Within GGA-PBEsol, Ga<sub>3</sub>PAsSb (Cm) is found to have a volume per atom of 24 Å³ per atom. A-type La<sub>2</sub>O<sub>3</sub> was studied in CHGNet 0.3.0 (machine-learned potential), where its volume per atom equals 17 Å³ per atom. When La2O3 (Ia-3) is measured, the volume is 18.62 Å³/atom (diffraction).